PET-MAD-S 1.6 (machine-learned potential) gives tetragonal Al₂GaScN₄ (space group P-42m) ((001) biaxial strain, ε = -1.6%) a volume per atom of 11.5 Å^3/atom. DFT (PBEsol) predicts that B2 NiAl (space group Pm-3m) has a volume per atom of 11.7 Å^3/atom. Experimentally, NiAl (Pm-3m) has a volume of 11.96 Å³/atom (diffraction). DFT (PBEsol) gives cubic SnO₂ (space group Fd-3m) a volume per atom of 28.8 Å^3/atom. As measured, SnO2 (P42/mnm) has a volume of 11.91 Å³/atom (diffraction). EAM (force field) predicts that monoclinic FeMoTi₂ (space group P2/m) (remark: doubtful: it relaxed to a cell whose proportions differ from the given one's by over 8%) has a volume per atom of 15.4 Å^3/atom. DFT (PBEsol) predicts that Au3InSn4 (space group P-3m1) (-1.5% biaxial strain in the (11-20) plane) has a volume per atom of 23.9 Å^3/atom. DFT (PBEsol) predicts that hcp Tc (space group P6₃/mmc) (external pressure of 10 GPa) has a volume per atom of 13.6 Å^3/atom. When Tc (P63/mmc) at ambient pressure is measured, the volume is 14.30 Å³/atom (diffraction). r2SCAN+D3(BJ) predicts that monoclinic KCsGe₂Br₆ (space group Pm) (-2% uniaxial strain parallel to [100]) has a volume per atom of 34.7 Å^3/atom. vdW-DF-cx predicts that C15 Mo₂Zr ((001) biaxial strain, ε = -0.8%) has a volume per atom of 17.7 Å^3/atom. As measured, unstrained Mo2Zr (Fd-3m) has a volume of 18.36 Å³/atom (diffraction). DFT (LDA) gives cubic TiSi₃Ge₄ (space group P-43m) a volume per atom of 21.8 Å^3/atom. DFT (PBEsol) gives rhombohedral Sn₃TiS₈ (space group R-3m) a volume per atom of 22.2 Å^3/atom. DFT (PBE) predicts that orthorhombic MoW₃N₄ (space group Pmm2) ((100) biaxial strain, ε = +0.8%) has a volume per atom of 10.5 Å^3/atom. DFT (PBE) predicts that rhombohedral Al₃Cu (space group R-3m) has a volume per atom of 15.2 Å^3/atom. DFT (PBEsol) gives tetragonal Ru₃W₂ (space group I4/mmm) a volume per atom of 14.4 Å^3/atom. DFT (PBE) gives Co3Ni2Si10 (space group C2/m) (-1% uniaxial strain along [010]) a volume per atom of 12.9 Å^3/atom. DFT (PBEsol) predicts that hexagonal FeNaN (space group P6₃mc) ((10-10) biaxial strain, ε = +1%) has a volume per atom of 12.6 Å^3/atom. DFT (PBEsol) gives ilmenite-type MnGeO₃ (space group R-3) (-3.6% uniaxial strain parallel to [0001]) a volume per atom of 10.2 Å^3/atom. Experimentally, unstrained MnGeO3 (Pbca) has a volume of 12.20 Å³/atom (diffraction). PBE+D3(BJ) predicts that trigonal LuLaO₃ (space group P3m1) has a volume per atom of 14.6 Å^3/atom. DFT (r2SCAN) predicts that monoclinic Zr₄GeP₇ (space group Pm) has a volume per atom of 17.0 Å^3/atom. PET-MAD-S 1.6 (machine-learned potential) gives monoclinic ZrHfO₄ (space group Pc) ((001) biaxial strain, ε = -1.5%) a volume per atom of 11.0 Å^3/atom. DFT (LDA) predicts that KScSn2O6 (space group Amm2) has a volume per atom of 12.7 Å^3/atom. DFT (LDA) predicts that beta-GaSe has a volume per atom of 23.9 Å^3/atom. In the lab, it shows a volume of 24.13 Å³/atom (diffraction). DFT (PBE) predicts that orthorhombic WCoP (space group Pnma) (external pressure of 3 GPa) has a volume per atom of 12.1 Å^3/atom. DFT (LDA) gives hexagonal MoTiS₂Te₂ (space group P-6m2) a volume per atom of 20.7 Å^3/atom. PET-OMat-S (machine-learned potential) gives HfTiO4 (space group C2/m) (+2% biaxial strain in the (010) plane) a volume per atom of 13.3 Å^3/atom.